Computed values

| crystal | symmetry | case | theory | V/N [Å3/atom] | experiment |
|---|---|---|---|---|---|
| TiSiC$_{2}$ | P3m1 | -1% uniaxial strain parallel to [0001] | PBEsol | 11.4 | - |
| palladium nickel fluoride (PdNiF$_{6}$) | R-3 | - | r2SCAN | 11.6 | - |
| powellite (MoCaO$_{4}$) | - | under biaxial strain of +1% in the (001) plane | SCAN | 13.0 | unstrained MoCaO4 (I41/a): volume = 12.99 Å³/atom (298 K, diffraction) |
| lithium barium calcium antimonide (Li$_{2}$BaCaSb$_{2}$) | P-3m1 | - | r2SCAN | 28.0 | - |